First-principles data

crystal	space group	system	functional	remark	result	measured
zinc-blende SiGe	F-43m	-	LDA	-	calculated lowest direct bandgap 1.451 eV	-
Nb2FeMn	Fm-3m, cubic	-	PBEsol	-	B_0 227 GPa	-
ZrTaAlC	Cm, monoclinic	-	PET-MAD-S 1.6 (machine-learned potential)	-	volume 15.7 Å³ per atom	-
NbW2Si6	C222, orthorhombic	-	PET-OMat-S (machine-learned potential)	-	volume 14.0 Å³ per atom	-
V2SiO5	I41/amd, tetragonal	-4.5% strain along the [001] axis, no transverse cell relaxation	MACE-MPA-0 (machine-learned potential)	-	lowest zone-center optical phonon frequency (negative if imaginary) 75.32 1/cm	-
KNaTiF6	P312	+3% biaxial strain in the (10-10) plane	r2SCAN	without LO-TO splitting	maximum zone-center phonon frequency (no LO-TO splitting) 591 1/cm	-
AgTlSnCl3F3	P1, triclinic	-	r2SCAN	-	volume 24.2 Å³ per atom	-
Pd5Mg	Cmmm	-	r2SCAN	-	ρ_calc 10.23 g/cm3; average nearest-neighbour interatomic distance 2.758 angstrom; unit-cell parameter a 3.864 angstrom; b lattice parameter 11.87 angstrom; unit-cell parameter c 3.938 angstrom; mean distance between the magnesium site and the 12 closest atoms 2.769 angstrom	-
MgZn5CdSe7	Cm, monoclinic	-	rev-vdW-DF2	-	CBM effective mass 0.09 mₑ	-
Mg4Cd2Te3S3	P1, triclinic	-	PBEsol	-	volume 28.0 Å³ per atom	-
Ti2V3C4	C2/m, monoclinic	12 GPa	PET-OMAD-S (machine-learned potential)	-	lowest zone-center optical phonon frequency (negative if imaginary) 197.8 1/cm	-
V3TaN	Pm-3m	-	SevenNet-0 (machine-learned potential)	-	lowest zone-center optical phonon frequency (negative if imaginary) -139.3 1/cm	-
ordered Ga0.25Al0.75As0.25P0.75	P3m1, trigonal	-	MACE-MPA-0 (machine-learned potential)	-	lowest zone-center optical phonon frequency (negative if imaginary) 68.28 1/cm	-
YAu4Ag2	I4/mmm, tetragonal	-	HSE06	-	ΔE_f -0.39 eV/atom	-
ordered Hg0.4Zn0.6S0.2Se0.8	R3m, rhombohedral	-	r2SCAN	-	calculated band-gap energy 0.42 eV	-
LaAu2Cd2	I4/mmm, tetragonal	at the lattice parameters of LaAu2Ag2	HSE06	-	calculated band-gap energy 0.00 eV	-
AlPt	Pmma, orthorhombic	at the lattice parameters of CoPt	r2SCAN	-	density of states within about 0.4 eV of the Fermi energy 0.255 states/eV per atom; highest phonon frequency at q = 0 for the cell used in the calculation 372.7 1/cm	-
InAl3N2As2	P3m1	+1% biaxial strain in the (11-20) plane	HSE06	-	calculated band-gap energy 0.00 eV	-
Mg2AgInTe4	I-42m, tetragonal	-	r2SCAN	-	ΔE_f -0.71 eV/atom	-
YAl3C3	P63/mmc, hexagonal	-	r2SCAN	-	lowest zone-center optical phonon frequency (negative if imaginary) 27.58 1/cm	-
BaSn2Te3	P-3m1, trigonal	-	PBEsol	-	CBM effective mass 0.17 mₑ	-
PbHfO3	R-3, rhombohedral	-	PBEsol	without LO-TO splitting	maximum zone-center phonon frequency (no LO-TO splitting) 647 1/cm	-
TiOsGa2	F-43m	-	SevenNet-l3i5 (machine-learned potential)	-	elastic tensor component C11 104.4 GPa; elastic tensor component C12 171.7 GPa; elastic tensor component C44 53.15 GPa	-
Cd3Hg3Se2Te4	C222, orthorhombic	-	PBE0	-	calculated band-gap energy 1.16 eV	-
ScCuS2	R3m, rhombohedral	-	MACE-MPA-0 (machine-learned potential)	-	volume 18.9 Å³ per atom	ScCuS2 (P3m1): volume = 18.40 Å³/atom (diffraction)
CoPtNi4	P2/m, monoclinic	-	EAM (force field)	-	highest phonon frequency at q = 0 for the cell used in the calculation 303.9 1/cm	-
chalcopyrite MgSiN2	-	20 GPa	HSE06	-	calculated band-gap energy 5.00 eV	MgSiN2 (Pna21) at ambient pressure: band gap = 5.6 eV (X-ray emission and absorption)
SrO3	Aea2, orthorhombic	-	MACE-MPA-0 (machine-learned potential)	doubtful: it relaxed to a cell whose proportions differ from the given one's by over 8%	ΔE_f -1.59 eV/atom	-
Ca2YAuO6	Fm-3m, cubic	-	r2SCAN	-	volume 13.7 Å³ per atom	-
TaNiSi	F-43m, cubic	(001) in-plane biaxial strain of +1%	HISS	without LO-TO splitting	maximum zone-center phonon frequency (no LO-TO splitting) 329 1/cm	-
CdNbIr2	P4/mmm, tetragonal	-	r2SCAN	-	volume 16.4 Å³ per atom	-
ordered Na0.5Li0.5SnCl3	R3, rhombohedral	-	HISS+SOC	-	lowest zone-center optical phonon frequency (negative if imaginary) 42.75 1/cm	-